{"compound": "InAlNSb", "space_group": "P3m1", "system": "+2% uniaxial strain along [0001]", "method": "LDA", "atomic volume [Å3/atom]": 21}
{"compound": "PbZrBa2O6", "space_group": "P4/mmm", "system": "+1% uniaxial strain along [110]", "method": "PET-OMat-S+D3(BJ) (machine-learned potential)", "atomic volume [Å3/atom]": 16}
{"compound": "Mg3NH3", "space_group": "Pm-3m", "method": "PBEsol", "atomic volume [Å3/atom]": 11}
{"compound": "Zr2InC MAX phase", "space_group": "P63/mmc", "method": "r2SCAN", "atomic volume [Å3/atom]": 18}
{"compound": "Fe3Ti", "space_group": "P4/mmm", "method": "PBE", "remark": "doubtful", "atomic volume [Å3/atom]": 12}
{"compound": "ZnB2ZrO6", "space_group": "R-3", "method": "MACE-MPA-0 (machine-learned potential)", "atomic volume [Å3/atom]": 10}
{"compound": "Sn4PbTe5", "space_group": "I4/mmm", "system": "+3% uniaxial strain along [100]", "method": "PET-MAD-S 1.6 (machine-learned potential)", "atomic volume [Å3/atom]": 33}
{"compound": "dysprosium tantalate", "space_group": "P2/c", "system": "-1% biaxial strain in the (010) plane", "method": "PET-OMat-S (machine-learned potential)", "atomic volume [Å3/atom]": 12, "observed": "unstrained DyTaO4 (P2/c): volume = 12.36 Å³/atom (diffraction)"}
{"compound": "lutetium tantalate", "space_group": "P21", "method": "SevenNet-0+D3(BJ) (machine-learned potential)", "atomic volume [Å3/atom]": 12, "observed": "LuTaO4 (P2/c): volume = 11.92 Å³/atom (diffraction)"}
{"compound": "double perovskite cesium silver indium bromide", "space_group": "Fm-3m", "method": "AM05", "atomic volume [Å3/atom]": 33}
{"compound": "ordered W0.25Mo0.75S0.25Te1.75", "space_group": "Pm", "method": "rev-vdW-DF2", "atomic volume [Å3/atom]": 25}
{"compound": "ordered Cd0.5Zn0.5S", "space_group": "P-4m2", "method": "PET-MAD-S 1.6+D3(BJ) (machine-learned potential)", "atomic volume [Å3/atom]": 22}
{"compound": "GaInScN3", "space_group": "Cm", "system": "+1.6% biaxial strain in the (100) plane", "method": "PBEsol", "atomic volume [Å3/atom]": 14}
{"compound": "ReMo3S7Se", "space_group": "P3m1", "system": "+2% biaxial strain in the (0001) plane", "method": "PBE+D3(BJ)", "atomic volume [Å3/atom]": 18}
{"compound": "SnTiSr2O6", "space_group": "P4/mmm", "system": "at 16 GPa", "method": "rigid-ion Morse (force field)", "atomic volume [Å3/atom]": 12}
{"compound": "In8CuAg3", "space_group": "C222", "method": "MACE-MPA-0 (machine-learned potential)", "atomic volume [Å3/atom]": 23}
{"compound": "beta′-ZnAg", "space_group": "Pm-3m", "method": "PBE", "atomic volume [Å3/atom]": 16, "observed": "volume = 15.72 Å³/atom (diffraction)"}
{"compound": "PbBaGe2O6", "space_group": "P4/mmm", "method": "PBE", "atomic volume [Å3/atom]": 12}
{"compound": "ordered Ga0.5Al0.5Sb", "space_group": "Ima2", "method": "PBEsol", "atomic volume [Å3/atom]": 29}
{"compound": "Mn2RbAsSe", "space_group": "I-4m2", "method": "LDA", "remark": "not the ground state", "atomic volume [Å3/atom]": 25}
{"compound": "magnesium titanate", "space_group": "I4/mcm", "system": "at 2 GPa", "method": "MACE-MPA-0 (machine-learned potential)", "atomic volume [Å3/atom]": 11, "observed": "MgTiO3 (R-3) at ambient pressure: volume = 10.26 Å³/atom (diffraction)"}
{"compound": "HfSTe", "space_group": "P3m1", "system": "+2% uniaxial strain along [11-20]", "method": "PBE+D3(BJ)", "atomic volume [Å3/atom]": 25}
{"compound": "Sn2Cu3Ni3", "space_group": "Pm", "system": "+2% uniaxial strain along [100]", "method": "PBEsol", "atomic volume [Å3/atom]": 13}
{"compound": "GeSi5", "space_group": "P3m1", "system": "+2.25% biaxial strain in the (0001) plane", "method": "Tersoff (force field)", "atomic volume [Å3/atom]": 21}
{"compound": "rock-salt lead selenide", "space_group": "Fm-3m", "system": "+0.8% uniaxial strain along [110]", "method": "PBEsol", "atomic volume [Å3/atom]": 29, "observed": "unstrained PbSe (Fm-3m): volume = 28.67 Å³/atom (298 K, diffraction)"}
{"compound": "Cu2NF", "space_group": "P-4m2", "system": "at 10 GPa", "method": "PET-OMat-S (machine-learned potential)", "atomic volume [Å3/atom]": 11}
{"compound": "Ga2Sb2Se3Te3", "space_group": "C2/m", "method": "PBEsol", "atomic volume [Å3/atom]": 27}
{"compound": "Sc2Ge2S5", "space_group": "P-3m1", "method": "LDA", "atomic volume [Å3/atom]": 19}
{"compound": "Ga2InSb3", "space_group": "P3m1", "method": "PBEsol", "atomic volume [Å3/atom]": 31}
{"compound": "PdFe2", "space_group": "P-3m1", "method": "PET-OMat-S (machine-learned potential)", "atomic volume [Å3/atom]": 13}
{"compound": "GaAlP2", "space_group": "P-4m2", "method": "r2SCAN", "atomic volume [Å3/atom]": 20}
{"compound": "PbSnSSe", "space_group": "R3m", "system": "+2% biaxial strain in the (0001) plane", "method": "PBEsol", "atomic volume [Å3/atom]": 26}